Computed values

crystal  symmetry  case  experiment  method  remark  result
K2IrF6  P-3m1  neutral F interstitial, 27-atom cell  -  r2SCAN0  doubtful  theoretical widest gap in the density of states around EF 3.434 eV
monoclinic Ni3 Si4 Ti1  Pm, no. 6  neutral silicon vacancy (site 2 of 4), 32-atom host supercell  -  HSE06 hybrid DFT  -  DOS within ~0.4 eV of EF 0.360 states/eV per atom
Al3 Co2 Pt1  -  slab model of the (110) surface, ~8 Å thick, indexed on the ordered crystal's axes, outermost Al replaced by Ga  -  PBEsol+DMFT  -  largest persistent d-electron local moment in the paramagnet 0.543 Bohr magnetons; largest instantaneous d-shell moment m_inst 1.458 Bohr magnetons; effective mass enhancement 1.730
Sr2CaCu2  P4/mbm  neutral Ca vacancy, 30-atom cell, from the pure elements  -  DFT (PBEsol)  -  defect formation energy 0.83 eV
hexagonal Bi2 Ge3 O9  P6_3/m, no. 176  arsenic substitutional on bismuth, 1 of 4 replaced  -  HSE06+D3(BJ)  -  theoretical widest gap in the density of states around EF 4.804 eV; theoretical gap between the highest occupied and lowest unoccupied levels 4.804 eV
rhombohedral Be1 Cd2 S4 Zn1  R3m, no. 160  -  -  DFT (PBEsol)  -  θD from the mean sound velocity 287.1 K
tetragonal Al2 Mo5 Ti1  P-4m2, no. 115  neutral aluminum-on-titanium antisite defect, 32-atom host supercell  -  r2SCAN meta-GGA  -  mean outward NN displacement Δr around the defect 0.006 angstrom; maximum atomic displacement in the host lattice 0.061 angstrom
orthorhombic Fe2 Hf1 Ni3  Imm2, no. 44  -  -  PET-OMat-S (machine-learned potential)  -  polycrystalline transverse sound velocity 2.651 km/s; θD from the mean sound velocity 377.2 K
CaPt2AlGe  P4/nmm  -  -  PET-OMat-S (machine-learned potential)  -  incompressibility 105 GPa
tetragonal Hf5 Rh4 Ti1  P4/mmm, no. 123  -  -  HSEsol  -  theoretical energy gap 0.00 eV
tetragonal Nb2 Ru3 Ti1 (110) surface  P4/mmm, no. 123  4.3-Å-thick slab  -  r2SCAN meta-GGA  -  mean nearest-neighbour (NN) spacing 2.585 angstrom; extent of the slab's atomic coordinates along the surface normal 2.243 angstrom; separation of the closest pair of atoms 2.574 angstrom
rhombohedral Ge1 Mg2 O4  R-3, no. 148  -  Ge1 Mg2 O4 (Fd-3m): refractive index = 1.769 (powder, at 589 nm, grain immersion in white light)  r2SCAN+D3(BJ)-ATM  -  mean high-frequency relative permittivity 2.655; directionally averaged long-wavelength refractive index 1.630; optical birefringence (extraordinary minus ordinary) 0.018